Simulation summary

MnSbO₃ (R3m), -3% biaxial strain parallel to (0001) / DFT (PBEsol) / calculated VBM–CBM gap: 0.0 eV
24R-silicon carbide (R3m), +1.5% axial strain in the [112̄0] direction / DFT (PBE) / cell volume per atom: 11 Å³ per atom; vs expt.: unstrained SiC (24-layer polytype, R3m): volume 10.37 Å³/atom (diffraction)